First-principles data

## sodium tetrathiotantalate (space group I-42m, no. 121)
DFT (PBEsol) results
volume: 27.9 Å³ per atom

## intermetallic Y₆PdBi₂ (space group P-62m, no. 189)
r2SCAN+D3(BJ)-ATM results
volume: 28.2 Å³ per atom

## intermetallic Ba₉In₄ (space group I4/m, no. 87)
PET-OMAD-S (machine-learned potential) results
volume: 43.1 Å³ per atom

## ScTe2 (space group C2/m)
DFT (PBEsol) results
volume: 26.0 Å³ per atom

## YSc₂Te₄ (yttrium scandium telluride) (space group C2/m, no. 12)
SevenNet-l3i5 (machine-learned potential) results
volume: 31.1 Å³ per atom

## Pb₂HfNbO₆ (lead hafnium niobium oxide) (space group Fm-3m, no. 225)
MACE-MPA-0 (machine-learned potential) results
volume: 14.1 Å³ per atom

## MgCu2TiS4 (space group I-4)
AM05 results
volume: 19.3 Å³ per atom

## InGa2AlSe6 (space group C2/c)
HSE06 hybrid DFT results
volume: 23.9 Å³ per atom

## MnAsSe₂S₂ (space group P-1, no. 2)
rev-vdW-DF2 results
volume: 20.4 Å³ per atom

## half-Heusler SnPtMn (space group F-43m, no. 216)
r2SCAN meta-GGA results
volume: 19.9 Å³ per atom
observed: volume 20.47 Å³/atom (diffraction)

## ordered Ta₀.₂₅Nb₁.₇₅O₃ (space group R3, no. 146)
DFT (PBEsol) results
volume: 13.4 Å³ per atom

## ordered Hf₀.₇₅Ti₀.₂₅S (space group Fmm2, no. 42)
DFT (PBEsol) results
volume: 16.1 Å³ per atom

## Sn₂ZrS₄Se₂ (space group C2/m, no. 12)
r2SCAN+rVV10 results
volume: 24.3 Å³ per atom

## intermetallic FeIr₂Ni₈ (space group C2/m, no. 12)
DFT (PBEsol) results
volume: 11.2 Å³ per atom

## PtNiF₂ (platinum nickel fluoride) (space group R-3m, no. 166)
PET-OMat-S (machine-learned potential) results
volume: 16.3 Å³ per atom

## intermetallic Ta₂Mo₄RuIr (space group Pmmm, no. 47)
DFT-LDA results
volume: 15.3 Å³ per atom

## Ca2MgAsSb (space group Cmc21)
r2SCAN meta-GGA results
volume: 28.0 Å³ per atom

## Zr₂Y₄As₅P (space group Cm, no. 8)
r2SCAN meta-GGA results
volume: 22.7 Å³ per atom

## Sc2O3 (space group R-3c)
revTPSS results
volume: 11.9 Å³ per atom
observed: Sc2O3 (Ia-3): volume 11.80 Å³/atom (diffraction)

## intermetallic YNi₂Cu (space group R-3m, no. 166)
r2SCAN meta-GGA results
volume: 15.9 Å³ per atom

## intermetallic La₂Pd₆Zn (space group P-3m1, no. 164)
r2SCAN meta-GGA results
volume: 18.9 Å³ per atom

## Pd₁₂TeSeS₂ (space group Imm2, no. 44)
MACE-MPA-0 (machine-learned potential) results
remark: doubtful: it relaxed to a cell whose proportions differ from the given one's by over 8%
volume: 16.8 Å³ per atom

## Al₃B₅N₅P₃ (space group Cm, no. 8)
PET-MAD-S 1.6+D3(BJ) (machine-learned potential) results
volume: 10.8 Å³ per atom

## intermetallic SrCa₅Zn₄Ga₂ (space group P3m1, no. 156)
MACE-MPA-0 (machine-learned potential) results
volume: 25.8 Å³ per atom

## Rb5CuBi2 (space group R-3m)
DFT (PBEsol) results
volume: 40.7 Å³ per atom

## K₂MnI₆ (potassium manganese iodide) (space group Fm-3m, no. 225)
N12 results
volume: 38.6 Å³ per atom

## TiSnPtSe₆ (titanium tin platinum selenide) (space group P312, no. 149)
r2SCAN+rVV10 results
volume: 24.3 Å³ per atom

## NbC (space group Amm2)
DFT (PBEsol) results
remark: doubtful: it relaxed to a cell whose proportions differ from the given one's by over 8%
volume: 11.3 Å³ per atom
observed: NbC (Fm-3m): volume 11.16 Å³/atom (diffraction)

## Mg2HgSe3 (space group Cc)
HSE06 hybrid DFT results
volume: 27.3 Å³ per atom

## Be₂Si₂SbAs₃ (space group C2, no. 5)
DFT (PBEsol) results
volume: 20.1 Å³ per atom

## Ca₂Pd₂CuGe₃ (calcium palladium copper germanide) (space group Pm, no. 6)
PET-OMat-S (machine-learned potential) results
volume: 19.8 Å³ per atom

## Pd₂La₂SiGe₃ (space group Amm2, no. 38)
r2SCAN meta-GGA results
volume: 20.8 Å³ per atom